Computed values

| Crystal | Symmetry | System | measured | Functional | Volume [Å3/atom] |
|---|---|---|---|---|---|
| CuCd2Zn4AlS8 | P-42m | - | - | r2SCAN meta-GGA | 21 |
| triclinic Al2 As1 Be1 In1 S1 Se3 | P1 | - | - | r2SCAN meta-GGA | 23 |
| rhombohedral In1 P2 S2 Sc2 Zr1 | R-3m | - | - | r2SCAN meta-GGA | 21 |
| Ir2B | P63/mmc | - | - | r2SCAN meta-GGA | 12 |
| trigonal Ca1 I1 Mg1 P1 | P-3m1 | - | - | HSE06 hybrid DFT | 30 |
| rhombohedral Ni2 Sb1 | R-3m | - | - | r2SCAN meta-GGA | 15 |
| rhombohedral O12 Rb1 Zr6 | R-3 | - | - | r2SCAN meta-GGA | 15 |
| PbIn15O24 | P-1 | - | - | HSE06 hybrid DFT | 13 |
| orthorhombic Ge1 Mg1 Sr1 | Pnma | - | - | r2SCANh | 26 |
| Bi2Ni2O7 | Fd-3m | - | - | r2SCAN meta-GGA | 12 |
| tetragonal Bi2 Cs2 Pt1 Zn1 | P-4m2 | - | - | r2SCAN+rVV10 | 35 |
| monoclinic Ag2 Au1 Ga4 Li3 O12 Sc2 | C2/m | - | - | r2SCAN meta-GGA | 11 |
| hexagonal WSi2 | P6222 | - | WSi2 (I4/mmm): volume 13.48 Å³/atom (diffraction) | r2SCAN meta-GGA | 13 |
| sphalerite (zinc(II) sulfide) | - | - | volume 19.78 Å³/atom (diffraction) | r2SCAN+rVV10 | 19 |
| rhombohedral B4 Hf2 N4 Zr5 | R-3m | - | - | r2SCAN meta-GGA | 12 |
| 2H-NbTe2 | P63/mmc | no spin | NbTe2 (C2/m): volume 26.20 Å³/atom (diffraction) | r2SCAN+rVV10 | 27 |
| monoclinic Ac1 Li1 Mg1 N2 | P2/m | - | - | r2SCAN meta-GGA | 15 |
| BaCu6Si2 | Cmcm | - | - | r2SCAN meta-GGA | 16 |
| Li3SbTe3 | Pna21 | - | - | r2SCAN meta-GGA | 29 |
| tetragonal Be4 Po1 Te3 | I-42m | - | - | r2SCAN+rVV10 | 23 |
| BiHgO2I | P4mm | - | - | r2SCAN+D4 | 23 |
| trigonal B8 Hf3 Hg2 N1 Pb1 Sc3 | P3m1 | - | - | r2SCAN meta-GGA | 13 |
| tetragonal Al1 Cd2 Li1 Te4 | I-42m | - | - | HSE06 hybrid DFT | 33 |
| orthorhombic Al2 As2 Te1 Zn1 | Pmn2<sub>1</sub> | - | - | r2SCAN meta-GGA | 25 |